Simulation summary

Compound; Symmetry; Case; Theory; Remark; Result; measured
RuRhCo₂Al₄; No. 139; +0.75% biaxial strain in the (001) plane; hybrid DFT (HSE06); -; "density of states within about 0.2 eV of the Fermi energy 0.160 states/eV per atom; energy relative to the unstrained structure 1.937 meV/atom; mean in-plane stress (negative in compression) 3.221 GPa"; -
KPrS₂; No. 166; -; TASK; -; "density of states within about 0.2 eV of the Fermi energy 1.451 states/eV per atom; ⟨v_F⟩ 0.525 10⁵ m/s; degree of spin polarisation around E_F 100 %; maximum local spin moment 1.897 μB"; -
HfBi; No. 198; -; hybrid DFT (HSE06); -; "density of states within about 0.2 eV of the Fermi energy 0.359 states/eV per atom; VRH shear modulus G 52.62 GPa; isotropic Young's modulus in the Voigt–Reuss–Hill (VRH) scheme 135.2 GPa; elastic stiffness constant C11 204.6 GPa; elastic stiffness constant C12 54.74 GPa; elastic stiffness constant C44 41.40 GPa"; -
Rh2Al2Sn; P-3m1; -; r²SCAN+SOC; -; density of states within about 0.2 eV of the Fermi energy 0.409 states/eV per atom; -
Cu₂Ni₃Sn₂; No. 12; at 9 GPa; HSE12s; -; density of states within about 0.2 eV of the Fermi energy 0.302 states/eV per atom; -
Co₃Pt; No. 139; -4.5% uniaxial strain along [001]; DFT (PBEsol); -; "density of states within about 0.2 eV of the Fermi energy 1.117 states/eV per atom; degree of spin polarisation around E_F -64.91 %; maximum local spin moment 1.740 μB; magneto-crystalline anisotropy energy per atom (positive values indicate an easy axis) 0.147 meV/atom; E_MCA/V (easy axis positive) 2.027 MJ/m³; orbital part of the moment on the most strongly magnetic element 0.059 μB"; unstrained Co3Pt (hexagonal, P63/mmc): magnetic anisotropy constant = 2 MJ/m³
MoSiC2; P-4m2; -; DFT (PBEsol); -; "density of states within about 0.2 eV of the Fermi energy 0.671 states/eV per atom; ⟨v_F⟩ 3.929 10⁵ m/s"; -
WRu₃CoSi₅; No. 99; +2.4% biaxial strain in the (001) plane, other dimensions held; mBEEF; -; density of states within about 0.2 eV of the Fermi energy 0.476 states/eV per atom; -
RePt3O6; Cmmm; on the lattice of MnPt3O6; DFT (PBEsol); -; density of states within about 0.2 eV of the Fermi energy 0.526 states/eV per atom; -
SmMnGa; No. 129; -; DFT (PBEsol); -; "density of states within about 0.2 eV of the Fermi energy 3.465 states/eV per atom; degree of spin polarisation around E_F 77.95 %; maximum local spin moment 5.497 μB"; -
AuGe₄; No. 68; -; optB88-vdW; -; density of states within about 0.2 eV of the Fermi energy 0.401 states/eV per atom; -
MnPd2; Cmcm; -; DFT-LDA; not the ground state; "density of states within about 0.2 eV of the Fermi energy 0.839 states/eV per atom; degree of spin polarisation around E_F 18.45 %; maximum local spin moment 3.694 μB"; MnPd2 (orthorhombic, Pnma): ordered moment = 4 μB (powder, for Mn, sample with 32 at% Mn, neutron diffraction)
K₂BaIrO₅; No. 71; at 6 GPa; BLYP; -; density of states within about 0.2 eV of the Fermi energy 0.637 states/eV per atom; -
PdNiAu₆; No. 139; +1% biaxial strain in the (001) plane; DFT (PBEsol); -; "density of states within about 0.2 eV of the Fermi energy 0.482 states/eV per atom; energy relative to the unstrained structure 0.404 meV/atom; mean in-plane stress (negative in compression) 0.586 GPa"; -
Ti5Te4; I4/m; -0.8% biaxial strain in the (100) plane; DFT (PBEsol); -; "density of states within about 0.2 eV of the Fermi energy 0.737 states/eV per atom; energy relative to the unstrained structure 1.128 meV/atom; mean in-plane stress (negative in compression) -0.962 GPa"; -
Pt₂ZnGe₂; No. 164; at 4 GPa; HSE03; -; density of states within about 0.2 eV of the Fermi energy 0.258 states/eV per atom; -
SnSi₄CGe₄; No. 119; +2.25% shear strain between [110] and [001]; TM; -; density of states within about 0.2 eV of the Fermi energy 0.169 states/eV per atom; -
TaCr₄Al₃; No. 123; -; rSCAN; -; "density of states within about 0.2 eV of the Fermi energy 0.361 states/eV per atom; degree of spin polarisation around E_F -57.82 %; maximum local spin moment 3.028 μB"; -
Fe₂AlB₂ MAB phase; -; -; DFT (PBEsol); -; "density of states within about 0.2 eV of the Fermi energy 0.507 states/eV per atom; degree of spin polarisation around E_F -11.36 %; maximum local spin moment 1.209 μB"; ordered moment = 1.4 μB (orthorhombic AlFe2B2 type, for Fe, neutron powder diffraction)
Pt₃Ag₅; No. 65; -; DFT (PBEsol); -; "density of states within about 0.2 eV of the Fermi energy 0.482 states/eV per atom; VRH shear modulus G 46.38 GPa; isotropic Young's modulus in the Voigt–Reuss–Hill (VRH) scheme 127.5 GPa; Hill-averaged Poisson ratio 0.375; polycrystalline longitudinal sound velocity 3.976 km/s; transverse acoustic velocity v_T in polycrystalline form 1.777 km/s"; -
Fe₂Rh₃Pt₂Ni; No. 25; on the lattice of Fe2Co3Pt2Ni; DFT (r2SCAN); doubtful; density of states within about 0.2 eV of the Fermi energy 0.912 states/eV per atom; -
TaPtS₄; No. 10; at 1 GPa; DFT (r2SCAN); -; density of states within about 0.2 eV of the Fermi energy 0.532 states/eV per atom; -
Sc₅Ag₄Zn; No. 123; -3% uniaxial strain along [110]; DFT (PBEsol); -; "density of states within about 0.2 eV of the Fermi energy 0.874 states/eV per atom; uniaxial stress (tension positive) -2.727 GPa"; -
In₃AlN₂As₂; No. 25; -; hybrid DFT (HSE06); -; density of states within about 0.2 eV of the Fermi energy 0.096 states/eV per atom; -